Heusler Ni2TiIn | revTPSS | density 8.48 g/cm³ | states at Fermi level 0.89 per eV per atom
Pr5Sn3 in P6_3/mcm, (0001) slab | r2SCAN meta-GGA | work function 2.7 eV
Al5As2PSe3 in Pmm2 | AFQMC on cohesion (against r²SCAN) | correction by AFQMC to the cohesive energy 0.07 eV per atom
laihunite (Fe3Si2O8) | HSE06 hybrid DFT | largest atomic moment 4.02 μB | magnetisation 0.00 T | lead of parallel spins over the best other order -65 meV per magnetic atom
Ni3Cu13 in Im-3m, double counting: fixed, bands: pbesol, kelvin: 600 | PBEsol+DMFT at 600 K with a fixed double counting, paramagnetic | paramagnet's gap by DMFT 0.0 eV | mass enhancement by DMFT 1.26 | electronic heat capacity coefficient γ by DMFT, per formula unit 19.0 mJ/(mol K²) | paramagnet's largest lasting local moment along one axis by DMFT 0.13 μB | largest instantaneous local moment along one axis by DMFT 0.96 μB
zincblende iron mononitride | DFT (PBEsol) | formation energy -0.3 eV/atom
NaCl-type cerium monoxide | r2SCAN meta-GGA (remark: the magnetic order is undecided) | magnetic moment 0.0 μB/atom
Mg7Pt2Au2 in Imm2 | r2SCAN meta-GGA | shear modulus 30 GPa | Young's modulus 80 GPa
CsY2CuS4 in Cmcm | r2SCAN meta-GGA | formation energy -1.9 eV/atom
GeSe in Cmcm | HSE06 hybrid DFT | calculated least direct gap 1.13 eV | calculated band gap with spin-orbit coupling 0.77 eV [expt.: GeSe (orthorhombic layered, Pnma): smallest direct gap 1.21 eV (300 K, photoreflectance); GeSe (orthorhombic, Pnma): band gap 1.16 eV]
inverse trirutile Cr2WO6 in P42/mnm | HSE06 hybrid DFT | Young's modulus in HSE06 310 GPa | shear modulus in HSE06 121 GPa | bulk modulus in HSE06 237 GPa | Young's modulus over density 45.2 GPa cm³/g
Ti3Ge in I-4, double counting: fixed, bands: r2scan, kelvin: 600 | r²SCAN+DMFT at 600 K with a fixed double counting, paramagnetic | paramagnet's gap by DMFT 0.0 eV | mass enhancement by DMFT 1.21 | paramagnet's largest lasting local moment along one axis by DMFT 0.16 μB | largest instantaneous local moment along one axis by DMFT 1.63 μB
FeCoPd6 in P4/mmm | r2SCAN meta-GGA | bulk modulus 182 GPa
Bi3InSe6 in R3m | HSE06 hybrid DFT | calculated least direct gap 0.82 eV | calculated band gap with spin-orbit coupling 0.15 eV [expt.: Bi1.5In0.5Se3 (alloy, R-3m): band gap 0.6 eV (film, optical)]
cobalt manganite (CoMn2O4) in I4_1/amd | PBEsol+DMFT at 600 K | magnetic ions' share of the states at the poorer edge of that gap 45 %
ZnAlSbTe in P3m1 | GW (G0W0@HSE06) | calculated band gap 1.8 eV